At the HSE06@PBE level, LaTaO4 in No. 115 shows a theoretical band gap of 3.93 eV.
At the GGA-PBE level, ordered Hg0.5Zn0.5Se in No. 156 ((0001) biaxial strain, ε = +1%) shows a theoretical band gap of 0.00 eV.
According to HSE06@PBE, Li8ZrO6 in No. 148 has a theoretical band gap of 6.97 eV.
According to r²SCAN, LaCd4 in No. 139 (+5.4% shear deformation between [100] and [001]) has a theoretical band gap of 0.00 eV.
According to GGA-PBE, MnP-type FeP in No. 62 ((010) biaxial strain, ε = -2%) has a theoretical band gap of 0.00 eV.
According to HSE06@PBE, a sheet of ZrS2 (using the ZrSe2 cell parameters) has a theoretical band gap of 1.99 eV.
According to PBE0, InGaAl2P4 in No. 156 ((0001) biaxial strain, ε = +1.5%) has a theoretical band gap of 2.44 eV.
At the r²SCAN level, ZnSnPSb in No. 25 (using the ZnSnPAs cell parameters) shows a theoretical band gap of 0.00 eV.
At the HSE level, ordered Cd0.5Hg0.5Te in No. 115 shows a theoretical band gap of 0.57 eV.
According to GW (G0W0 from PBE), WMoS3Se in P3m1 (-1.5% uniaxial strain along [0001]) has a theoretical band gap of 1.07 eV.
At the WC level, wurtzite-stannite Cu2ZnSiS4 shows a theoretical band gap of 1.35 eV. In experiments on it, the band gap is 2.94 eV (orthorhombic, wurtzite-derived).
At the PBE0@PBE level, GaAl2N3 in No. 156 shows a theoretical band gap of 4.97 eV. As measured, GaAl2N3 (alloy, P63mc) has a band gap of 4.87 eV (film, optical transmittance and reflectance).